With SOGGA11, we obtain for Ta3GaC2 (P63/mmc) a D(E) averaged from about 0.4 eV below to about 0.4 eV above EF of 0.250 states/eV per atom.

With HSE12, we obtain for Cs2Sr2PBi (P4mm) (+3% biaxial strain in the (100) plane, other dimensions held) a calculated energy band gap of 1.48 eV.

Calculations on Zr3Ti3Zn2Si (P-62m) with PET-OMAD-S (machine-learned potential) yield a c44 of 48.78 GPa, a ν_VRH of 0.359, a polycrystalline P-wave velocity of 4.934 km s⁻¹, a S-wave velocity of the polycrystalline material of 2.314 km s⁻¹ and a Debye temperature derived from elastic moduli of 298.1 K.

With HSE06, we obtain for PbCdSn2Se4 (P2/m) a mean atomic volume of 26.7 A^3/atom.

With rev-vdW-DF2, we obtain for rhombohedral graphite (C) (R-3m) (at 1.5 GPa) a lowest optical-branch frequency at the BZ center (negative for an imaginary mode) of 849.2 cm^-1.

Measurements on unstrained BN (P63/mmc) find a volume of 9.04 Å³/atom (diffraction). With rev-vdW-DF2, we obtain for hexagonal BN (+0.5% uniaxial strain along [11-20]) a mean atomic volume of 8.9 A^3/atom.

With rVV10, we obtain for ZrTiS4Br4 (C2) a direction-averaged hole mass mh (harmonic mean) of 2.335 m0, a shear modulus (VRH average) of 12.18 GPa, a VRH Young's modulus of 31.29 GPa, a highest Gamma-point phonon wavenumber of the calculated cell of 532.8 cm^-1, an energy relative to the composition-weighted average of ZrS2Br2 and TiS2Br2 in their C2/m forms of 4.816 meV atom⁻¹ and a ν_VRH of 0.285.

Calculations on Ca2In2S5 (P-3m1) (-0.8% biaxial strain in the (0001) plane) with rVV10 yield a lowest optical-branch frequency at the BZ center (negative for an imaginary mode) of 28.91 cm^-1.